DFT results

alpha-GeSe in Pnma, -1% uniaxial deformation along [010] by rVV10 => theoretical band gap 0.80 eV; vs expt.: unstrained GeSe (Pnma): band gap = 1.0 eV (single crystal, optical absorption)
B1 BeTe by r²SCAN+rVV10 => density of states within about 0.2 eV of the Fermi energy 0.273 states/eV per atom, avg. Fermi velocity vF 6.890 10⁵ m/s, relative energy vs. the sphalerite-type polymorph 561.1 meV per atom
Al4InP2Sb3 in R3m by r²SCAN+D3(BJ)-ATM (remark: doubtful: the gap is so narrow that the bands may be crossed or inverted) => theoretical direct gap Eg,dir 0.103 eV
Zn2Hg2BeS5 in R3m by PET-MAD-S 1.6 (machine-learned potential) => K0 68 GPa